As1 Hg1 I3 Zn2 in Pm, +2.4% biaxial strain parallel to (010) / LDA / cell volume per atom: 33.4 Å^3/atom
Ru2CuAl3 in Cmmm / r²SCAN / cell volume per atom: 13.1 Å^3/atom
NaCl-type SnSb / PET-OMAD-S (machine-learned potential) / cell volume per atom: 28.1 Å^3/atom; vs lab value: volume = 28.79 Å³/atom (diffraction)
Pt2P3N in P21 / MS-PBEl / cell volume per atom: 14.1 Å^3/atom
Ga4 N1 P2 Sb1 in Pmm2 / LDA / cell volume per atom: 19.0 Å^3/atom
Hg1 Pb2 S2 Se1 in C2/c / HSE06 / cell volume per atom: 27.1 Å^3/atom
ordered MgSnP1.5As0.5 in C2, +2.25% biaxial strain parallel to (001) / SOGGA / cell volume per atom: 25.8 Å^3/atom
Cr3Si-type Nb3Si, +1% biaxial strain parallel to (001) / mBEEF / cell volume per atom: 16.4 Å^3/atom; vs lab value: unstrained Nb3Si (Pm-3m): volume = 18.79 Å³/atom (diffraction)